{"compound": "HfV2Ga4", "space_group": "#139", "method": "DFT (r2SCAN)", "V/N [Å³ per atom]": 15.1}
{"compound": "SnO", "space_group": "#64", "method": "optB86b-vdW", "V/N [Å³ per atom]": 17.8, "expt.": "SnO (P4/nmm): volume 18.13 Å³/atom (296 K, diffraction)"}
{"compound": "Ca2Cl3", "space_group": "#186", "method": "r2SCAN+rVV10", "V/N [Å³ per atom]": 24.3}
{"compound": "Sr2MgCd", "space_group": "#225", "method": "DFT (r2SCAN)", "V/N [Å³ per atom]": 34.8}
{"compound": "LuAc3Te6", "space_group": "#167", "method": "r2SCAN+D4", "V/N [Å³ per atom]": 35.2}
{"compound": "BaAl2Te4", "space_group": "#125", "method": "DFT (r2SCAN)", "V/N [Å³ per atom]": 36.0, "expt.": "volume 34.77 Å³/atom (diffraction)"}
{"compound": "NpCoGe2", "space_group": "#63", "method": "DFT (r2SCAN)", "V/N [Å³ per atom]": 17.8}
{"compound": "Cr3TeBr7", "space_group": "#156", "method": "r2SCAN+rVV10", "V/N [Å³ per atom]": 26.6}
{"compound": "Hf6Rh4Au3Sn7", "space_group": "R3", "method": "DFT (r2SCAN)", "V/N [Å³ per atom]": 22.2}
{"compound": "Mn8Ni6Ge3", "space_group": "#221", "method": "DFT (r2SCAN)", "V/N [Å³ per atom]": 14.0}
{"compound": "Hf2Mo3Os", "space_group": "P63/mmc", "method": "DFT (r2SCAN)", "V/N [Å³ per atom]": 17.5}
{"compound": "TiCoH6", "space_group": "R-3m", "method": "DFT (r2SCAN)", "V/N [Å³ per atom]": 5.9}
{"compound": "Mn2Co3NiGe2", "space_group": "#224", "method": "DFT (r2SCAN)", "V/N [Å³ per atom]": 11.8}
{"compound": "Li2ZnB2O5", "space_group": "#1", "method": "hybrid DFT (HSE06)", "V/N [Å³ per atom]": 9.9}
{"compound": "Fe5Co7Si8", "space_group": "#6", "method": "DFT (r2SCAN)", "V/N [Å³ per atom]": 10.6}
{"compound": "LuHfTaO6", "space_group": "Cc", "method": "DFT (r2SCAN)", "V/N [Å³ per atom]": 11.7}